Q: What does SevenNet-l3i5 (machine-learned potential) give for SnPb2Se3 (P-3m1)?
A: The volume is 29 Å³ per atom.

Task: estimate the PET-OMat-S+D3(BJ) (machine-learned potential) result for Te (P3221).
Answer: volume 34 Å³ per atom

Task: estimate the vdW-DF2 result for CsTlIn2Cl4 (P2/m).
Answer: volume 38 Å³ per atom

Q: What does HISS give for MoFe3Si2 (P4/mmm) (-0.8% uniaxial strain along [001])?
A: The volume is 11 Å³ per atom.

Task: estimate the GGA-PBEsol result for BePbSb2 (I-42d) (+1% biaxial strain in the (100) plane).
Answer: volume 29 Å³ per atom

Task: estimate the r²SCAN+SOC result for MgCd7SSe7 (P3m1).
Answer: volume 28 Å³ per atom

Task: estimate the HSE06 result for Cu2HgGeTe2SSe (Cm) (-1.2% uniaxial strain along [001]).
Answer: volume 25 Å³ per atom

Q: What does HSE06 give for B2 RhMn?
A: The volume is 15 Å³ per atom.
As measured, RhMn (Pm-3m) has a volume of 14.20 Å³/atom (diffraction).

Q: What does PET-OMat-S (machine-learned potential) give for Al3GaO6 (Pc) (+2% uniaxial strain along [010])?
A: The volume is 9 Å³ per atom.

Task: estimate the HISS result for Y6Co4NiPd (I4/mmm) (-2.4% uniaxial strain along [100]).
Answer: volume 21 Å³ per atom

Q: What does r²SCAN give for CoNi3Cu2Sn2 (Fmmm) (at 1.5 GPa)?
A: The volume is 13 Å³ per atom.

Q: What does HSE06 give for Mg2Sb3As (C2)?
A: The volume is 29 Å³ per atom.

Q: What does AM05 give for LiBeAs (P6_3mc)?
A: The volume is 13 Å³ per atom.
Experimentally, LiBeAs (P4/nmm) has a volume of 14.57 Å³/atom (diffraction).

Task: estimate the GGA-PBEsol result for MoWTi2Si4 (Pmm2).
Answer: volume 15 Å³ per atom

Task: estimate the HSE06 result for CsRbSr2As2 (P4mm).
Answer: volume 41 Å³ per atom

Q: What does r²SCAN+D3(BJ) give for InAsSb2Se2Te4 (Pm)?
A: The volume is 29 Å³ per atom.

Q: What does MACE-MPA-0 (machine-learned potential) give for CdSbP (P1)?
A: The volume is 28 Å³ per atom.

Q: What does r²SCAN+SOC give for LaAuCu4 (F-43m)?
A: The volume is 16 Å³ per atom.

Q: What does r²SCAN give for PdMnO2 (R-3m)?
A: The volume is 12 Å³ per atom.

Task: estimate the r²SCAN result for Ca5Te3SSe (Cm).
Answer: volume 29 Å³ per atom

Q: What does r²SCAN give for magnesium germanium phosphide (I-42d) (+1.6% uniaxial strain along [001])?
A: The volume is 22 Å³ per atom.

Task: estimate the LDA result for MoP4 (C2/m).
Answer: volume 16 Å³ per atom

Q: What does GGA-PBEsol give for Ca2SnSe2S (Imm2) (+2.25% biaxial strain in the (001) plane)?
A: The volume is 26 Å³ per atom.

Q: What does LDA give for Cs4I3F (Pm-3m)?
A: The volume is 48 Å³ per atom.